DFT results

r2SCAN+U predicts that the rubidium manganese fluoride Rb4Mn3F11 (Cmmm, No. 65) has a largest atomic moment of 4.11 μB, a magnetisation of 0.00 T and a lead of parallel spins over the best other order of -16 meV per magnetic atom. DFT (PBE) predicts that Ag3F14 (I4/m) has a largest atomic moment of 0.10 μB, a magnetisation of 0.04 T, a size of the spin polarisation at Fermi level of 97 % and a lead of parallel spins over the best other order of 12 meV per magnetic atom. r2SCAN+U predicts that the manganese chromium fluoride MnCrF6 (P-1, No. 2) has a largest atomic moment of 3.35 μB, a magnetisation of 0.00 T and a lead of parallel spins over the best other order of -4 meV per magnetic atom. r2SCAN+U predicts that Ca2Mn3O8 (C2/m) (remark: the magnetic order is undecided) has a largest atomic moment of 2.64 μB, a magnetisation of 0.70 T and a lead of parallel spins over the best other order of 0.0 meV per magnetic atom. Experimentally, Ca2Mn3O8 (C2/m) has an ordered moment of 2.5 μB (for Mn, 4 K, neutron powder diffraction). r2SCAN meta-GGA gives the iron selenide Fe2Se3 (C2/m, No. 12) a largest atomic moment of 3.10 μB, a magnetisation of 0.00 T and a lead of parallel spins over the best other order of -458 meV per magnetic atom. r2SCAN+U+rVV10 predicts that LiMn2Cl4 (P-3m1) has a largest atomic moment of 4.51 μB, a magnetisation of 0.00 T and a lead of parallel spins over the best other order of -158 meV per magnetic atom. r2SCAN+U predicts that MnO4S (I-42m, No. 121) has a largest atomic moment of 4.34 μB, a magnetisation of 0.00 T and a lead of parallel spins over the best other order of -9 meV per magnetic atom. When MnO4S (Cmcm) is measured, the ordered moment is 4.8 μB (for Mn, 4.2 K, neutron powder diffraction). r2SCAN meta-GGA gives the cerium ruthenium boride CeRu2B2 (Fddd, No. 70) a largest atomic moment of 0.65 μB, a magnetisation of 0.09 T, a size of the spin polarisation at Fermi level of 61 % and a lead of parallel spins over the best other order of 4 meV per magnetic atom. DFT (PBE) gives monoclinic Cr5Te8 a largest atomic moment of 3.06 μB, a magnetisation of 0.51 T, a size of the spin polarisation at Fermi level of 67 % and a lead of parallel spins over the best other order of 4 meV per magnetic atom. Measurements on CrTe1.6 (alloy, C2/m) find a saturation moment per atom of 0.9231 μB (saturation magnetization). r2SCAN meta-GGA gives the barium iron nitride BaFe2N2 (Ibam, No. 72) a largest atomic moment of 2.54 μB, a magnetisation of 0.00 T and a lead of parallel spins over the best other order of -626 meV per magnetic atom. r2SCAN meta-GGA gives intermetallic La3Mn4Al4 (I4/mmm, No. 139) a largest atomic moment of 3.91 μB, a magnetisation of 0.00 T, a size of the spin polarisation at Fermi level of 0.0 % and a lead of parallel spins over the best other order of -113 meV per magnetic atom. r2SCAN meta-GGA predicts that TaFe4As2 (P42/mnm) has a largest atomic moment of 2.46 μB, a magnetisation of 1.16 T, a size of the spin polarisation at Fermi level of 28 % and a lead of parallel spins over the best other order of 42 meV per magnetic atom. r2SCAN meta-GGA predicts that Li5Mn2BiN2 (Cmcm) has a largest atomic moment of 3.46 μB, a magnetisation of 0.00 T, a size of the spin polarisation at Fermi level of 0.0 % and a lead of parallel spins over the best other order of -870 meV per magnetic atom. r2SCAN meta-GGA predicts that full-Heusler GeMnRh2 has a largest atomic moment of 3.87 μB, a magnetisation of 1.06 T, a size of the spin polarisation at Fermi level of 83 % and a lead of parallel spins over the best other order of 48 meV per magnetic atom. In the lab, it shows a saturation moment per atom of 1.155 μB (saturation magnetisation). r2SCAN+U predicts that FeMoO4Br (P4/nmm) has a largest atomic moment of 3.90 μB, a magnetisation of 0.00 T and a lead of parallel spins over the best other order of -14 meV per magnetic atom. r2SCAN meta-GGA predicts that the cesium nickel oxide CsNiO3 (P6_3/mmc, No. 194) has a largest atomic moment of 0.24 μB, a magnetisation of 0.14 T, a size of the spin polarisation at Fermi level of 100 % and a lead of parallel spins over the best other order of 5.2 meV per magnetic atom. r2SCAN meta-GGA gives the manganese cobalt germanide MnCoGe4 (Aea2, No. 41) a largest atomic moment of 3.35 μB, a magnetisation of 0.35 T, a size of the spin polarisation at Fermi level of 52 % and a lead of parallel spins over the best other order of 9 meV per magnetic atom. r2SCAN meta-GGA predicts that the iron palladium boride FePd3B (Pm-3m, No. 221) has a largest atomic moment of 3.49 μB, a magnetisation of 0.00 T, a size of the spin polarisation at Fermi level of 0.0 % and a lead of parallel spins over the best other order of -170 meV per magnetic atom. r2SCAN meta-GGA gives intermetallic LuMn2Rh4Sn (P4/mmm, No. 123) a largest atomic moment of 4.08 μB, a magnetisation of 0.88 T, a size of the spin polarisation at Fermi level of 6 % and a lead of parallel spins over the best other order of 48 meV per magnetic atom. DFT (PBE) gives CoNbF6 (Fm-3m) a largest atomic moment of 2.22 μB, a magnetisation of 0.18 T and a lead of parallel spins over the best other order of 8 meV per magnetic atom. r2SCAN meta-GGA predicts that montroseite HO2V has a largest atomic moment of 1.53 μB, a magnetisation of 0.67 T, a size of the spin polarisation at Fermi level of 100 % and a lead of parallel spins over the best other order of 4 meV per magnetic atom. r2SCAN+U predicts that VO (P63/mmc) has a largest atomic moment of 2.19 μB, a magnetisation of 0.00 T and a lead of parallel spins over the best other order of -367 meV per magnetic atom. r2SCAN+U gives Na6NiCl8 (Fm-3m) a largest atomic moment of 1.70 μB, a magnetisation of 0.00 T and a lead of parallel spins over the best other order of -1 meV per magnetic atom. r2SCAN+rVV10 gives BrF2Fe (P4/nmm, No. 129) a largest atomic moment of 3.78 μB, a magnetisation of 0.00 T and a lead of parallel spins over the best other order of -163 meV per magnetic atom. PBE+U gives CaCl4Mn2Te (P-3m1, No. 164) a largest atomic moment of 4.49 μB, a magnetisation of 0.00 T and a lead of parallel spins over the best other order of -18 meV per magnetic atom. r2SCAN meta-GGA gives intermetallic TiFeCo4Sn2 (P4/mmm, No. 123) (remark: the magnetic order is undecided) a largest atomic moment of 3.20 μB, a magnetisation of 0.86 T, a size of the spin polarisation at Fermi level of 100 % and a lead of parallel spins over the best other order of 3 meV per magnetic atom. r2SCAN+rVV10 gives Br2CoSe (Fdd2, No. 43) (remark: the magnetic order is undecided) a largest atomic moment of 2.01 μB, a magnetisation of 0.12 T and a lead of parallel spins over the best other order of 0.6 meV per magnetic atom. r2SCAN+rVV10 gives LaNiO3 (R-3c) a largest atomic moment of 1.31 μB, a magnetisation of 0.00 T and a lead of parallel spins over the best other order of -12 meV per magnetic atom. r2SCAN meta-GGA gives BBrEu2S3 (Ama2, No. 40) a largest atomic moment of 6.85 μB, a magnetisation of 0.83 T and a lead of parallel spins over the best other order of 6 meV per magnetic atom. r2SCAN meta-GGA predicts that the lithium manganese nitride Li3MnN2 (I-42d, No. 122) has a largest atomic moment of 2.97 μB, a magnetisation of 0.00 T and a lead of parallel spins over the best other order of -68 meV per magnetic atom. PBE+U gives AsFeMnO5 (C2/c, No. 15) a largest atomic moment of 4.23 μB, a magnetisation of 0.00 T and a lead of parallel spins over the best other order of -100 meV per magnetic atom. r2SCAN meta-GGA predicts that the manganese nickel gold antimonide Mn2NiAuSb2 (R3m, No. 160) has a largest atomic moment of 4.13 μB, a magnetisation of 0.90 T, a size of the spin polarisation at Fermi level of 81 % and a lead of parallel spins over the best other order of 92 meV per magnetic atom.